First-principles data

| Crystal | Symmetry | Case | Theory | Remark | Result | measured |
|---|---|---|---|---|---|---|
| rutile-type ruthenia | - | (110) plane strained biaxially by -1.5% | HSE06 | - | calculated band gap 0.00 eV | unstrained RuO2 (P42/mnm): band gap 0 eV (a metal, no gap) |
| monoclinic CsPdBr3 | No. 12 | - | PET-OMat-S (machine-learned potential) | - | bulk modulus 6 GPa | - |
| orthorhombic ScGa2AlN4 | No. 25 | - | N12 | - | volume 11.6 Å³ per atom | - |
| monoclinic V5Ni | No. 10 | (001) plane strained biaxially by +1.5% | PBEsol | doubtful: it relaxed to a cell whose proportions differ from the given one's by over 8% | density of states within about 0.2 eV of the Fermi level 1.234 states/eV per atom; energy relative to the unstrained cell 4.727 meV/atom; mean in-plane stress, positive in tension 3.868 GPa | - |
| TaNi5 | P-62m | on the lattice of VNi5 | BEEF-vdW | - | density of states within about 0.2 eV of the Fermi level 0.787 states/eV per atom | - |
| orthorhombic HgZn3SeTe3 | No. 25 | - | PBEsol | - | electron effective mass 0.05 electron masses | - |
| tetragonal Nb2RuNiSn2 | No. 122 | - | r²SCAN | - | hole mass (harmonic mean over directions) 0.453 m_e | - |
| tetragonal Mg5PdAl | No. 123 | - | r²SCAN | - | formation energy -0.23 eV per atom | - |
| tetragonal Ni4Ag4Ge | No. 139 | - | PBEsol | - | elastic constant C13 137.3 GPa; elastic constant C33 190.7 GPa; elastic constant C44 59.77 GPa; largest spin moment on one atom 0.062 μB; Poisson's ratio (Hill average) 0.373; longitudinal speed of sound in a polycrystal 4.550 km/s | - |
| monoclinic Ta3W5N8 | No. 12 | - | MACE-MPA-0 (machine-learned potential) | - | shear modulus (Hill average) 182.4 GPa; Young's modulus (Hill average) 481.3 GPa; highest zone-centre vibration of the computed cell 600.3 cm⁻¹; Poisson's ratio (Hill average) 0.319; longitudinal speed of sound in a polycrystal 6.595 km/s; transverse speed of sound in a polycrystal 3.400 km/s | - |
| cubic TiNi2Pb | No. 225 | - | RPA@r2SCAN | - | formation energy -0.18 eV per atom | - |
| B3 beryllium telluride | - | +2.4% equibiaxial strain in (110), other strain components zero | GFN1-xTB (tight binding) | - | energy relative to the unstrained cell 16.20 meV/atom; mean in-plane stress, positive in tension 4.802 GPa | - |